Simulation summary

V6AlSn (Pm-3); Meep, on r2SCAN; extinction ratio of the wire-grid polariser at a wavelength of 193 nm 19.9 dB; pass-axis transmittance of the wire grid at 193 nm 28 %
La5Th3Sb8 (R-3m); r2SCAN; intrinsic (phonon-limited) resistivity along the easy transport direction at 300 K 22.71 micro-ohm cm
Ba2InGaO5 (Imma); a fit to the RPA's screening (on r2SCAN's bands); screening wavenumber 1.37 Å⁻¹
KNb4O4F2 (P4/mmm); r2SCAN; magnetization M 0.0 μB/atom
In8Te (I4/mmm); r2SCAN; atomic volume 28 Å³ per atom
monoclinic double perovskite Sr2CaMoO6; HSE06; computed band gap Eg 3.8 eV; vs measured: band gap = 2.7 eV (powder, diffuse reflectance)
two-layer pseudowollastonite (CaSiO3) (C2/c); r2SCANh; computed band gap Eg 6.3 eV
popovite (Cu5O2(AsO4)2); Meep, on r2SCAN+U with the gap of HSE06; extinction ratio of the wire-grid polariser at a wavelength of 193 nm 11.9 dB; pass-axis transmittance of the wire grid at 193 nm 49 %